Simulation summary

Experiment gives TiB2 (P6/mmm) a bulk modulus of 244 GPa. When hexagonal titanium diboride is calculated with DFT (PBE), the B0 is 253 GPa.
Measurements on LiH (Fm-3m) find a bulk modulus of 34.24 GPa (B1 (NaCl type)). When rock-salt lithium hydride is calculated with HSE06+D3, the B0 is 43 GPa.
We ran RPBE on NdTe₂ (neodymium ditelluride) (space group P4/nmm) and found that its E_f is -1.22 eV atom⁻¹.
Experimentally, BaFeSi4O10 (P4/ncc) has a bulk modulus of 62 GPa (gillespite I (tetragonal), single crystal, isothermal, static compression). When BaFeSi₄O₁₀ (space group P4/ncc) is calculated with BLYP, Reuss's bound, as under hydrostatic pressure, the B0 is 74 GPa.
Experimentally, Pd2ZrGa (Fm-3m) has a = 6.375 Å (polycrystal, powder XRD). We ran r2SCAN meta-GGA on Pd₂ZrGa (space group Fm3̄m) and found that its lattice parameter along the a axis is 6.419 Å.
As measured, YbTe (Fm-3m) has a volume of 32.31 Å³/atom (diffraction). When NaCl-type ytterbium(II) telluride is calculated with BLYP, the mean atomic volume is 33.8 Å³ per atom.
In the lab, ScFe2 (P63/mmc) shows a net moment of 0.773 μB/atom (at 4 K, from magnetisation isotherms, on a powder). We ran AM05 on C14 ScFe₂ and found that its net spin moment is 0.78 μB per atom.
We ran LC-ωPBE on ScSI (space group Pmmn) (on the r2SCAN+rVV10 structure) and found that its calculated Eg is 7.30 eV.
Experiment gives Gd3Ga5O12 (Ia-3d) a band gap of 5.66 eV (single crystal, spectroscopic ellipsometry and transmittance). When GGG garnet is calculated with PBE0, the calculated Eg is 5.89 eV.
Measurements on KTiO(AsO4) (Pna21) find an optical gap of 3.22 eV (along b, polarized transmission). We ran HSEsol on KTP-type KTA and found that its calculated Eg (direct) is 4.98 eV.
In the lab, CoTiO3 (R-3) shows an ordered moment of 3.08 μB (ilmenite, for Co, 1.5 K, neutron powder diffraction). When CoTiO₃ (cobalt titanium trioxide) (space group R3̄) is calculated with r2SCANh, the Co spin moment is 2.58 μ_B.
In experiments on Li2ZnGe (F-43m), a = 6.114 Å (diffraction). When Li₂ZnGe (space group F4̄3m) is calculated with LAK, the lattice parameter along the a axis is 6.148 Å.